Computed values

| formula | space group | system | observed | method | result |
|---|---|---|---|---|---|
| TaVO5 | P2/m, #10 | +3% (001) biaxial strain | unstrained TaVO5 (Pnma): volume = 16.19 Å³/atom (diffraction) | GGA-PBEsol | average volume per atom 16.4 Å³ per atom |
| tin(IV) sulfide | - | isolated sheet, uniaxially strained by -1.6% along a shortest lattice vector | - | GGA-PBE | mean nearest-neighbor separation 2.583 angstrom; height difference Δz between the highest and lowest atoms 2.974 angstrom; minimum distance from S to its nearest neighbors 2.583 angstrom; distance from S to its farthest first-shell neighbor 2.608 angstrom; in-plane strain perpendicular to the loading direction 0.391 % |